{"compound": "ErHCl", "system": "2D sheet", "method": "MS1", "computed E_gap [eV]": 0.00}
{"compound": "NaAgCdS2", "space_group": "#156", "method": "DFT-PBEsol", "Hill shear modulus [GPa]": 14.76, "polycrystalline Young's modulus (Hill) [GPa]": 39.23, "C11 [GPa]": 78.94, "C12 [GPa]": 41.62, "C13 [GPa]": 18.81, "C33 [GPa]": 47.79}
{"compound": "Zr2Co2Ni", "space_group": "#71", "method": "DFT-PBEsol", "formation enthalpy [eV per atom]": -0.36}
{"compound": "M'-type gadolinium tantalate", "method": "mBEEF", "magnetic moment [Bohr magnetons per atom]": 1.17, "experimental value": "GdTaO4 (C2/c): saturation moment per atom = 1.147 μB (powder, saturating magnetisation at 2 K and 9 T)"}
{"compound": "MnVFeSi", "space_group": "#119", "system": "3 + 3 superlattice", "method": "DFT-PBEsol", "remark": "doubtful", "formation enthalpy [eV per atom]": -0.32}
{"compound": "zircon-type dysprosium arsenate", "method": "DFT-PBEsol", "magnetic moment [Bohr magnetons per atom]": 0.83}
{"compound": "ordered HfTe0.5Se0.5", "space_group": "#26", "method": "DFT-HSE06", "formation enthalpy [eV per atom]": -0.95}
{"compound": "bcc titanium", "method": "PBEsol+DMFT", "computed E_gap [eV]": 0.00, "experimental value": "band gap = 0 eV (β (bcc), metallic, no gap)"}
{"compound": "Sc4Ir2CoNi", "space_group": "#166", "system": "1 + 1 superlattice", "method": "DFT-PBEsol", "Debye temperature ΘD from the average sound velocity [K]": 318.4}
{"compound": "ordered ZrTe0.5Se0.5", "space_group": "#14", "system": "2 + 2 superlattice", "method": "DFT-r2SCAN", "computed E_gap [eV]": 0.00}
{"compound": "V6GaNi", "space_group": "#200", "system": "1 + 1 superlattice", "method": "MS-B86bl", "N(E) within ~0.4 eV of EF [states/eV per atom]": 1.184, "spin polarization around the Fermi energy [%]": 12.18, "maximum spin magnetic moment on a single atom [Bohr magnetons]": 0.335}
{"compound": "Nb2Ta2AlGa", "space_group": "#187", "system": "1 + 1 superlattice", "method": "DFT-PBEsol", "formation enthalpy [eV per atom]": -0.18}
{"compound": "PbZnSe2", "system": "2D sheet", "method": "DFT-HSE06", "computed Eg^dir [eV]": 1.073}
{"compound": "A15 V3Pd", "space_group": "Pm-3n", "method": "PET-OMAD-S (machine-learned potential)", "formation enthalpy [eV per atom]": -0.17}
{"compound": "In8BiSb", "space_group": "#164", "system": "1 + 1 superlattice", "method": "vdW-DF3-opt2", "remark": "doubtful: differences from other cells or methods may come from unequal k-meshes, smearings or other settings", "N(E) within ~0.4 eV of EF [states/eV per atom]": 0.482}
{"compound": "Ba2Ag2BiSb", "space_group": "P-6m2", "system": "1 + 1 superlattice", "method": "PET-MAD-S 1.6 (machine-learned potential)", "Debye temperature ΘD from the average sound velocity [K]": 202.0}
{"compound": "IrSnSe", "space_group": "#14", "method": "PET-OMat-S (machine-learned potential)", "mean atomic volume [Å³ per atom]": 20.9}
{"compound": "MgZnPb2Bi4", "space_group": "#123", "system": "2 + 2 superlattice", "method": "DFT-PBEsol", "ρ [g/cc]": 10.11, "mean distance to the closest neighbouring atom [Å]": 3.233, "cell parameter a [Å]": 3.926, "c [Å]": 28.57, "average distance from Mg to its 10 nearest neighbors [Å]": 3.306, "average distance from Zn to its 10 nearest neighbors [Å]": 3.247}
{"compound": "ZrTaNbMoS8", "space_group": "#8", "system": "1 + 1 superlattice", "method": "r2SCAN+D3(BJ)", "average distance from Ta to its 6 nearest neighbors [Å]": 2.467, "average distance from Nb to its 6 nearest neighbors [Å]": 2.466}
{"compound": "SrCuP", "space_group": "#187", "method": "DFT-PBEsol", "C33 [GPa]": 116.9, "C44 [GPa]": 40.23, "isotropic Poisson ratio (VRH)": 0.231, "polycrystalline longitudinal sound velocity [km s⁻¹]": 5.284, "polycrystalline shear wave velocity [km s⁻¹]": 3.127, "Debye temperature ΘD from the average sound velocity [K]": 379.0}
{"compound": "LaLuO3", "space_group": "P2/c", "system": "2 + 2 superlattice", "method": "MACE-MPA-0 (machine-learned potential)", "formation enthalpy [eV per atom]": -3.66}
{"compound": "ramsdellite titania", "space_group": "#62", "method": "DFT-r2SCAN", "mean atomic volume [Å³ per atom]": 11.4, "experimental value": "volume = 11.43 Å³/atom (diffraction)"}
{"compound": "CuBSeS", "space_group": "P-4", "system": "2 + 2 superlattice", "method": "DFT-HSE06", "onset of the high-absorption region (α ≥ 10/μm) [eV]": 3.920, "spectral reflectance at 589 nm [%]": 21.77, "refractive index at 589 nm": 2.749, "k (589 nm)": 0.000, "refractive index at 193 nm": 2.384, "k (193 nm)": 1.813}
{"compound": "Au3GaTe2Se2", "space_group": "Fmm2", "system": "1 + 1 superlattice", "method": "PET-OMat-S (machine-learned potential)", "formation enthalpy [eV per atom]": -0.15}